crystal, symmetry, system, theory, remark, result, experiment
HfGeSi4N8, R3m, "-3% (10-10) biaxial strain, out-of-plane dimension fixed", LDA, -, calculated band gap 1.36 eV, -
Ca2H3PO6, P-62m, -, r2SCAN, doubtful: the cell is unstable against strain in DFT, elastic constant C11 119.9 GPa; elastic constant C12 64.78 GPa; elastic constant C13 34.39 GPa; elastic constant C33 119.2 GPa; elastic constant C44 -34.46 GPa, -
VTiO4, Cmmm, lattice parameters set to CrVO4 values, PBEsol, -, density of states within about 0.2 eV of the Fermi level 0.447 states/eV per atom; spin polarisation near the Fermi level 94.09 %; largest spin moment on one atom 0.886 μB, -
ZrSi3O8, C2, -, HSE06@PBE, -, calculated smallest direct gap 6.996 eV, -
AlIn5P4As2, P3m1, (0001)-plane biaxial strain: -2%, r2SCAN, -, strain normal to the (0001) plane 1.031 %, -
Cr2CdS4 thiospinel, -, (001)-plane biaxial strain: +1%, r2SCAN, without LO-TO splitting, top optical phonon 383 cm-1, "unstrained Cr2CdS4 (cubic spinel, Fd-3m): highest zone-centre phonon 396 cm⁻¹ (single crystal, Raman scattering)"
TiW3Si8, Immm, -, PET-OMat-S (machine-learned potential), -, bulk modulus 195 GPa, -
ordered LiTa0.5Nb0.5Se3, R3, -, SevenNet-0 (machine-learned potential), without LO-TO splitting, top optical phonon 256 cm-1, -
HgZnSeTe, R3m, -, PET-MAD-S 1.6 (machine-learned potential), -, elastic constant C44 16.50 GPa; Poisson's ratio (Hill average) 0.322; longitudinal speed of sound in a polycrystal 3.263 km/s; transverse speed of sound in a polycrystal 1.674 km/s; elastic Debye temperature 181.7 K, -
ordered Sn0.5Si0.5C, P3m1, (0001)-plane biaxial strain: -2.4%, PBE, -, strain normal to the (0001) plane 0.744 %, -
PbZn2GeO6, R3, lattice parameters set to Zn2SnGeO6 values, PBE, -, mean distance to the nearest neighbour 1.952 Å; mean distance from the Pb site to its 6 nearest neighbours 2.192 Å, -
PbC2SiO8, P3m1, -, PBEsol, -, density 3.164 g/cm³; mean distance to the nearest neighbour 1.497 Å; lattice constant a 4.715 Å; lattice constant c 10.56 Å; mean distance from the C site to its 4 nearest neighbours 1.428 Å, -